Computed values

1T-SnSe2 [P-3m1]; SevenNet-l3i5+D3(BJ) (machine-learned potential); cell volume per atom: 26 Å3/atom [experimental value: volume = 25.64 Å³/atom (diffraction)]
SiGe9 [Imm2], -1% biaxial strain in the (100) plane; GFN1-xTB (tight binding); cell volume per atom: 24 Å3/atom